Formula & Symmetry & Case & Method & Remark & Calculated band gap [eV] & experiment \\
\hline
CdMg2S2Se & R3m & at 8 GPa & HSE06 hybrid DFT & - & 2.84 & - \\
BaCaZnBi2 & Cmc21 & +1.5% biaxial strain in the (001) plane, other dimensions held & HSE12 & - & 0.56 & - \\
Sr$_{3}$Ta$_{2}$O$_{8}$ & #166 & - & r2SCAN meta-GGA & - & 4.88 & - \\
β-cristobalite-type germanium dioxide & #122 & uniaxial [001] strain of +1.2% & PBEsol+D3(BJ) & - & 4.15 & unstrained GeO2 (rutile, P42/mnm): band gap = 4.68 eV (10 K, optical absorption) \\
double perovskite Ba$_{2}$LuSbO$_{6}$ & - & - & vdW-DF2 & - & 2.72 & - \\
HfSSe & #156 & - & GW (G0W0@r²SCAN) & - & 1.69 & - \\
Sn$_{2}$HfSiO$_{6}$ & #146 & -3% (0001) biaxial strain, out-of-plane dimension fixed & HSE06 hybrid DFT & - & 2.32 & - \\
Hf$_{2}$NbN$_{2}$ & #166 & - & HSE06 hybrid DFT & - & 0.00 & - \\
Ra$_{3}$BaO$_{4}$ & #65 & in the unit cell of Ra$_{3}$SrO$_{4}$ & r²SCAN+D4 & - & 2.03 & - \\
TbZnSn$_{2}$ & #129 & - & r2SCAN meta-GGA & - & 0.00 & - \\
Na$_{2}$PtI$_{6}$ & #148 & uniaxial [11$\bar{2}$0] strain of +3% & rVV10 & - & 0.80 & - \\
CuIn3Sb2S2 & P-4m2 & - & HSE06 hybrid DFT & doubtful & 0.22 & - \\
ordered SnS$_{0.5}$Te$_{0.5}$Se & #8 & - & r²SCAN+rVV10 & - & 1.30 & - \\
LaLuCu2O4 & P-3m1 & - & PBEsol+DMFT & - & 4.36 & - \\
Zr3CuZn2 & P4mm & - & HSE06 hybrid DFT & - & 0.00 & - \\
Sn$_{2}$Bi$_{2}$Te$_{5}$ & #8 & - & HSE06 hybrid DFT & - & 0.00 & - \\